Ga4Se3Te (P3m1, trigonal), -0.5% uniaxial strain along [0001] by SevenNet-0+D3(BJ) (machine-learned potential) => energy relative to the unstrained cell 0.079 meV/atom, uniaxial stress, positive in tension -0.202 GPa
AsNbO4 (Pna21, orthorhombic), +1.6% uniaxial strain along [001] by PBE => hole mass (harmonic mean over directions) 4.707 m_e
MgO7Si2Sn (C2, monoclinic) by PBE (remark: without LO-TO splitting) => top optical phonon 1121 cm-1
MoNbSSe3 (P3m1, trigonal) by rev-vdW-DF2 => elastic constant C33 53.44 GPa, elastic constant C44 9.73 GPa
GeN4Si2 (Pm, monoclinic), -3% uniaxial strain along [001], other dimensions held by PBE => computed smallest direct gap 3.722 eV
WSSe (R3m) by vdW-DF-C09 => volume 18.7 Å³/atom
SnSi3 (R3m), +1.5% uniaxial strain along [0001] by CHGNet 0.3.0 (machine-learned potential) => volume 23.9 Å³/atom
Ca3Ru2O7 (bilayer calcium ruthenate) (I4/mmm, tetragonal) by PBEsol => energy of formation -2.03 eV/atom
Ge3MnS2Se2 (Imm2, orthorhombic), -3% biaxial strain in the (001) plane by LDA => net moment 0.62 μB/atom
GeO4Si (Ima2, orthorhombic) by MACE-MPA-0 (machine-learned potential) => volume 21.0 Å³/atom
MoSe6TaZr, 2D sheet by PBE => work function 4.99 eV
orthorhombic zinc germanium dinitride, -1.2% biaxial strain in the (010) plane by HSE06@PBE => computed smallest direct gap 3.106 eV; vs expt.: unstrained ZnGeN2 (Pna21): band gap = 3.2 eV
Zn6S5Se (P3m1) by LAK => hole mass (harmonic mean over directions) 0.505 m_e
Al2GaN3 (P3m1) by PBEsol => static permittivity 9.2
HgSnZn2 (F-43m, cubic), at 4 GPa by PBE+D3(BJ) => mean Fermi velocity 11.81 10⁵ m/s
HgMnO10V3 (C2/m, monoclinic) by PBE+U => net moment 0.20 μB/atom
AsNa3Se3 (P213, cubic), +1.2% biaxial strain in the (001) plane by HSE03 => computed smallest direct gap 2.711 eV
15R-zinc(II) sulfide (R3m, rhombohedral), +4.5% shear strain between [11-20] and [1-100] by PBEsol => mean distance to the nearest neighbour 2.313 Å, shortest distance from Zn to its first shell of neighbours 2.313 Å, longest distance from Zn to its first shell of neighbours 2.330 Å
BiLi2NbO6 (R-3, rhombohedral), +1.5% uniaxial strain along [0001] by PBE => mean electron mass 0.69 m_e
Hf2SiV3 (P63/mmc, hexagonal) by PBE => lattice constant a 5.125 Å, lattice constant c 8.520 Å
O5SbTa (Cmcm, orthorhombic) by PBE => transverse speed of sound in a polycrystal 3.424 km/s, elastic Debye temperature 472.6 K
BiKO6Zr2 (C2/m, monoclinic), +0.75% biaxial strain in the (010) plane by PBE => hole mass (harmonic mean over directions) 0.707 m_e, energy relative to the unstrained cell 0.990 meV/atom, mean in-plane stress, positive in tension 1.136 GPa
NiCoSi4 (R-3m) by PBE => energy of formation -0.44 eV/atom
As2GaIn3Sb2 (Pmm2, orthorhombic) by PET-MAD-S 1.6 (machine-learned potential) => bulk modulus 50 GPa
Cr2NiS4 (Fd-3m, cubic) by LDA => density of states within about 0.4 eV of the Fermi level 0.577 states/eV per atom, spin polarisation near the Fermi level 52.65 %, largest spin moment on one atom 2.212 μB; vs expt.: Cr2NiS4 (monoclinic, C2/m): ordered moment = 2 μB (for Cr, neutron diffraction)
BiCrO8S2 (Aem2, orthorhombic) by PBE+U => energy of formation -1.59 eV/atom
Cd5S5SeZn (P3m1, trigonal) by HSE06@PBE => computed band gap 1.67 eV
Au3Cu3Sn2 (Amm2, orthorhombic), -4.5% uniaxial strain along [010] by r2SCAN => longest distance from Sn to its first shell of neighbours 3.336 Å, mean transverse strain 1.932 %
Co2FeNi (P4/mmm, tetragonal) by RPBE => net moment 1.71 μB/atom
beta-bismuth(I) iodide (C2/m, monoclinic), +1% uniaxial strain along [100] by PBE+D3(BJ) => mean electron mass 0.16 m_e; vs expt.: BiI (C2/m): electron mass = 0.15 m_e (2.6e+18 carriers per cm³, in the basal plane, Shubnikov-de Haas cyclotron mass)
hexagonal cadmium(II) sulfide by PBE+D3(BJ) => volume 25.2 Å³/atom; vs expt.: volume = 25.12 Å³/atom (diffraction)
N4NbTaV2 (Pm, monoclinic), -1.5% uniaxial strain along [100] by PBE => lattice constant a 7.326 Å, lattice constant b 2.883 Å, lattice constant c 7.463 Å, density 9.156 g/cm³, mean distance to the nearest neighbour 2.102 Å, shortest distance from V to its first shell of neighbours 2.046 Å